Simulation summary

| Formula | Space group | System | Functional | Remark | Result | experiment |
|---|---|---|---|---|---|---|
| hexagonal CdCsBr3 | - | (10-10)-oriented surface, 13.2 Å film | HSE06@PBE | - | calculated band gap 4.17 eV | bulk CdCsBr3 (P63/mmc): optical gap 4.1 eV (experimental value quoted from earlier work) |
| monoclinic SnCdAsP | Cc, #9 | - | mBJ | - | hole mass (harmonic mean over directions) 0.165 m_e | - |
| TaNbGa6 | P4/mmm | Cd substituting for Ga (next to 8 Ga and 4 Ta), 1 in 24 | PBEsol | - | substitution energy 0.91 eV | - |
| monoclinic ordered KNaSi0.5Ge0.5As2 | C2, #5 | - | TPSS | doubtful: it includes the strain energy of another functional's geometry | energy of mixing from KNaGeAs2 and KNaSiAs2 in the Ima2 structure 0.985 meV/atom | - |
| Al2Se2ClBr | Pmm2 | Sb substituting for Se (site 1 of 2), under -1.2% of biaxial strain in the (001) plane (on the ordered crystal's own axes), 6.25% Sb | PBE+D3(BJ) | - | lattice constant a 3.487 Å; lattice constant b 5.110 Å; lattice constant c 7.558 Å; mean distance from the doped site to its 4 nearest neighbours 2.680 Å; change in volume per atom 0.962 % | - |
| K2PbPCl | Cmmm | (100) surface, 6.5 Å film | PBE | - | surface energy 0.01 J/m2 | - |
| hcp Co | P63/mmc | (0001) surface, 6.0 Å film | r2SCAN | - | magnetic moment 1.85 μB/atom | - |
| trigonal Ta2NbC3 (tantalum niobium carbide) | P-3m1, #164 | - | r2SCAN | - | volume 11.2 Å³/atom | - |
| hexagonal Al-Zr compound AlZr | P-6m2, #187 | (11-20)-oriented surface, 10.8 Å film | optB86b-vdW | - | density of states within about 0.2 eV of the Fermi level 0.795 states/eV per atom | - |
| RuCo | P3m1 | Fe substituting for Co (site 1 of 4), 6.25% Fe | PBEsol | - | density of states within about 0.4 eV of the Fermi level 1.149 states/eV per atom; spin polarisation near the Fermi level -2.13 %; net spin moment of the cell 17.52 μB; largest spin moment on one atom 1.815 μB | - |
| 15R-SiC | - | neutral C interstitial, 40-atom cell, C-rich | PBE | doubtful: it includes the strain energy of another functional's geometry | formation energy 6.78 eV | - |
| rock-salt ZnO | Fm-3m | - | PBE | - | bulk modulus 165 GPa | bulk modulus 194 GPa (powder, 300 K, high-pressure X-ray diffraction) |
| hexagonal AlBNP | P-6m2, #187 | neutral B vacancy, under +1.5% of biaxial strain in the (0001) plane (on the ordered crystal's own axes), 48-atom cell | PBE+D3(BJ) | doubtful: the moment doesn't fit the electron count, so bands are partly filled on this k-mesh | net spin moment of the cell 2.795 μB; largest spin moment on one atom 0.156 μB | - |
| cubic Sn2Ta2O7 (tin tantalum oxide) | Fd-3m, #227 | - | SevenNet-0 (machine-learned potential) | - | formation energy -2.25 eV/atom | - |
| ordered Sc0.5In0.5N | - | (11-20) thin film, about 7 Å thick | PBE | - | calculated smallest direct gap 1.437 eV | - |
| monoclinic ordered Ge0.2Si0.8 | Cm, #8 | neutral Si vacancy (site 4 of 8), 30-atom cell | r2SCAN | - | calculated gap between filled and empty levels 0.000 eV | - |
| tetragonal TiNbO4 (titanium niobium oxide) | I-4m2, #119 | - | revPBE | - | density of states within about 0.2 eV of the Fermi level 0.544 states/eV per atom; spin polarisation near the Fermi level 68.21 %; largest spin moment on one atom 0.439 μB | - |
| hexagonal ScRuGe (scandium ruthenium germanide) | P-62m, #189 | (10-10)-oriented surface, 11.9 Å film | r2SCAN | - | density of states within about 0.2 eV of the Fermi level 0.511 states/eV per atom | - |
| tetragonal Cu2Mg3As2Te | P4/mmm, #123 | Br at the Te position, 1 in 4 | PBEsol | - | density of states within about 0.4 eV of the Fermi level 0.292 states/eV per atom | - |
| monoclinic CdCoSb2S2 | Pm, #6 | - | LDA | - | lattice constant a 5.159 Å; lattice constant b 3.723 Å; lattice constant c 6.201 Å | - |
| D019 Ir3W | - | - | r2SCAN | - | volume 14.5 Å³/atom | volume 14.35 Å³/atom (diffraction) |
| orthorhombic W-Co-Ni compound W2CoNi | Pmmm, #47 | - | PW91 | - | density of states within about 0.4 eV of the Fermi level 0.745 states/eV per atom | - |
| alpha-Ga2O3 | R-3c | - | PBE | - | volume 10.1 Å³/atom | Ga2O3 (C2/m): volume 10.44 Å³/atom (273 K, diffraction) |
| WZ InP | - | (10-10)-oriented surface, 7.2 Å film | PBEsol | - | ionization potential 5.20 eV | InP (F-43m): ionisation energy 5.75 eV |